Computed values

TiNiSi4 in Amm2
functional: SevenNet-l3i5 (machine-learned potential)
remark: without LO-TO splitting
ω_max(Γ): 451 cm-1

Cd2SeTe in R3m
functional: PBE
V/N: 33.1 Å³ per atom

PtCs2I6 in Fm-3m, +2.4% biaxial strain in the (001) plane
functional: SevenNet-l3i5+D3(BJ) (machine-learned potential)
V/N: 41.2 Å³ per atom
expt.: unstrained PtCs2I6 (Fm-3m): volume 40.73 Å³/atom (diffraction)

In4C2Ge in R3m
functional: rev-vdW-DF2
ΔEf: 0.80 eV/atom

BaSrZrSnO6 in I-4
functional: PBE
ΔEf: -2.78 eV/atom

cubic ZrO2 in Fm-3m
functional: GW (G0W0@PBE)
calculated Eg^dir: 5.178 eV
expt.: ZrO2 (monoclinic, P21/c): smallest direct gap 5.3 eV (electron energy loss spectroscopy)

Al3In2CuO8 in Cm, +1.6% biaxial strain in the (001) plane
functional: LDA
calculated bandgap: 0.00 eV

Ta2O5 in Pmm2, +3% biaxial strain in the (100) plane, other dimensions held
functional: PBE
me*: 0.60 m_e

VNb in Cmmm, +0.75% shear strain between [100] and [001]
functional: PBEsol
D(E) averaged from about 0.2 eV below to about 0.2 eV above EF: 1.504 states/eV per atom
⟨vF⟩: 4.196 10⁵ m/s
strain energy per atom: -0.045 meV atom⁻¹
tangential stress: -0.045 GPa

WSeTe in P-6m2, +3% biaxial strain in the (0001) plane
functional: PBE+D3(BJ)
calculated Eg^dir: 0.394 eV

Sc2LaAlO6 in R3
functional: r2SCAN
V/N: 11.5 Å³ per atom

gamma′-Ni3Ti
functional: r2SCAN
D(E) averaged from about 0.2 eV below to about 0.2 eV above EF: 0.399 states/eV per atom
⟨vF⟩: 2.132 10⁵ m/s
VRH shear modulus G: 105.7 GPa
polycrystalline Young's modulus (Hill): 271.7 GPa
C11: 314.8 GPa
C12: 158.9 GPa

Cr4NbC5 in R-3m
functional: PET-OMat-S (machine-learned potential)
remark: without LO-TO splitting
ω_max(Γ): 646 cm-1

MoVTaO8 in Cm
functional: PBEsol
V/N: 13.2 Å³ per atom

InMn5O7 in P63/mmc
functional: PBE+U
length of lattice vector a: 3.481 Å
c lattice constant: 33.34 Å

Au, at 2.5 GPa
functional: PBEsol
D(E) averaged from about 0.2 eV below to about 0.2 eV above EF: 0.282 states/eV per atom
⟨vF⟩: 13.42 10⁵ m/s
melting temperature: 1218 K
expt.: Au (fcc, Fm-3m) at ambient pressure: melting point 1064.4 °C (IPTS-68)